Q: What does r²SCAN + spin-orbit coupling give for N-Nb2O5 (C2/m)?
A: The spin splitting ΔE<sub>VB</sub> is 0.00 meV, the valence-band spin-splitting coefficient α is 0.00 eV Å, the energy separation of the spin-split conduction bands is 0.00 meV and the CB spin-splitting coefficient α is 0.00 eV Å.

Q: What does r2SCAN give for Ba2TaO4 (I4/mmm)?
A: The width of the hyperbolic frequency range is 0.43 eV and the absorptive part ε<sub>2</sub> of the interband dielectric function averaged from 800 to 2500 nm is 3.0.

Q: What does r2SCAN give for SrCu<sub>2</sub>Zn<sub>4</sub> (I4/mmm)?
A: The absorptive part ε<sub>2</sub> of the interband dielectric function averaged from 800 to 2500 nm is 44.

Task: estimate the r2SCAN result for Hf<sub>2</sub>NiB<sub>2</sub> (Cmmm).
Answer: n(Hf 5d) per atom summed over filled states 3.0, Hf 5d-band center vs. E<sub>F</sub> (occupied states) -2.82 eV, n(Ni 3d) per atom summed over filled states 8.7, Ni 3d-band center vs. E<sub>F</sub> (occupied states) -2.30 eV, n(B 2p) per atom summed over filled states 2.6 and B 2p-band center vs. E<sub>F</sub> (occupied states) -3.91 eV

Task: estimate the HSE06 result for Ag3AsS3 (C2/c).
Answer: calculated bandgap energy 2.63 eV
As measured, Ag3AsS3 (R3c) has a band gap of 2.0 eV (approximate).

Task: estimate the r2SCAN result for ordered ScPtIn<sub>0.5</sub>Al<sub>1.5</sub> (Cm).
Answer: ε<sub>2</sub>^inter(0.5 eV) 43, ε<sub>2</sub>^inter(0.75 eV) 29, ε<sub>2</sub>^inter(1 eV) 23, ε<sub>2</sub>^inter(1.25 eV) 31, ε<sub>2</sub>^inter(1.5 eV) 29 and ε<sub>2</sub>^inter(2 eV) 18

Q: What does r2SCAN give for Rb<sub>2</sub>YGaSi<sub>4</sub>O<sub>12</sub> (C2/c)?
A: The cell volume per atom is 15.2 Å³ per atom.
Measurements on it find a volume of 15.22 Å³/atom (293 K, diffraction).

Task: estimate the r2SCAN result for Ag2Se2O7 (C2/m).
Answer: convex hull distance ΔE<sub>hull</sub> 57 meV atom⁻¹, cohesive energy 3.27 eV per atom and ρ<sub>calc</sub> 4.84 g/cm³

Task: estimate the r2SCAN result for Pt<sub>6</sub>Cu<sub>5</sub>Au (Immm).
Answer: unscreened Drude plasma energy 5.69 eV, smallest principal value of unscreened ħω_p 5.26 eV, plasmonic FOM (−Re ε/Im ε) at 633 nm 0.70, total solar absorptance of an opaque surface 30 %, visible transmittance T<sub>vis</sub> at a film thickness of 10 nm 27 % and width of the hyperbolic frequency range 0.00 eV

Q: What does r²SCAN+U give for CoTi<sub>2</sub>O<sub>2</sub>(PO<sub>4</sub>)<sub>2</sub> (P2<sub>1</sub>/c)?
A: The J<sub>s</sub> is 0.20 T.

Q: What does r2SCAN give for La<sub>8</sub>Ni<sub>2</sub>Rh (C2/m)?
A: The maximum ρλ over the transport axes is 34.4 ×10⁻¹⁶ Ω m² and the spin polarisation of the current is 3 %.

Task: estimate the HSE06 result for MoF<sub>4</sub> (P1).
Answer: largest absolute integrated magnetization in any Mo atomic sphere 1.00 μ_B

Q: What does r2SCAN give for Ti<sub>2</sub>TaW<sub>2</sub>Mo<sub>4</sub> (C2/m)?
A: The n(Mo 4d) per atom summed over filled states is 5.3 and the Mo 4d-band center vs. E<sub>F</sub> (occupied states) is -2.11 eV.

Q: What does r2SCAN give for CaYIrGa (Amm2)?
A: The Re(ε) at 633 nm is -4.9 and the imaginary relative permittivity (2nk) at 633 nm is 18.

Task: estimate the r2SCAN result for MgPd5Au2 (Pbam).
Answer: absorptive part ε<sub>2</sub> of the interband dielectric function averaged from 800 to 2500 nm 44

Q: What does r²SCAN+rVV10 give for KEuAg2Te4 (potassium europium silver telluride) (No. 99)?
A: The absolute value of the spin moment μ<sub>S</sub> at the Eu site (SOC included) is 6.76 μ_B and the net spin magnetic moment including spin–orbit interaction is 6.69 μB per formula unit.

Q: What does r2SCAN give for La<sub>12</sub>Rh<sub>6</sub>Sn (Im-3)?
A: The tin electric field gradient (V<sub>zz</sub>) is 0.00 ×10²¹ V/m².

Task: estimate the r2SCAN result for BaCa<sub>2</sub>Mg (I4/mmm).
Answer: Mg quadrupolar coupling constant C<sub>Q</sub> (absolute value) 1.21 MHz and frequency of the uppermost Mg NQR line 0.363 MHz

Task: estimate the r²SCAN+U shifted to the HSE06 gap result for CuMnF6 (R-3).
Answer: n<sub>∞</sub> 1.81, high-frequency dielectric constant 3.26, real part of the complex refractive index at 589 nm 1.89, Δn (long-wavelength limit) 0.180, 589 nm birefringence 0.256 and V-number 10

Task: estimate the r2SCAN result for Mo2Cr4Ge3C3 (C2/c).
Answer: orbital-resolved DOS at E<sub>F</sub> for Mo 4d (eV⁻¹ per Mo atom) 0.87, orbital-resolved DOS at E<sub>F</sub> for Cr 3d (eV⁻¹ per Cr atom) 0.91, orbital-resolved DOS at E<sub>F</sub> for Ge 4s (eV⁻¹ per Ge atom) 0.031, orbital-resolved DOS at E<sub>F</sub> for Ge 4p (eV⁻¹ per Ge atom) 0.24 and orbital-resolved DOS at E<sub>F</sub> for C 2p (eV⁻¹ per C atom) 0.12

Task: estimate the r²SCAN shifted to the HSE06 gap result for Li<sub>2</sub>MgPuSe<sub>4</sub> (P2/m).
Answer: calculated absorption onset relative to the band gap 0.25 eV, optical absorption edge at 10 μm⁻¹ (direct transitions only) 1.76 eV, 589 nm absorption coefficient due to k-conserving transitions 14 per μm and photovoltaic efficiency limit of a 0.5 μm film from direct optical transitions 26.0 %

Task: estimate the r2SCAN result for Sr<sub>2</sub>PtAuGa<sub>4</sub> (Amm2).
Answer: width of the hyperbolic frequency range 0.00 eV and absorptive part ε<sub>2</sub> of the interband dielectric function averaged from 800 to 2500 nm 33

Task: estimate the r2SCAN result for NaNb13O33 (C2/m).
Answer: n(Nb 4d) per atom summed over filled states 2.5, occupied Nb 4d band center relative to the valence band maximum -3.92 eV, n(O 2p) per atom summed over filled states 4.8 and occupied O 2p band center relative to the valence band maximum -2.64 eV

Q: What does r²SCAN+rVV10 give for Rb<sub>4</sub>P<sub>2</sub>S<sub>6</sub> (P2<sub>1</sub>/c)?
A: The calculated smallest direct band-gap energy E<sub>g</sub>,dir is 3.36 eV.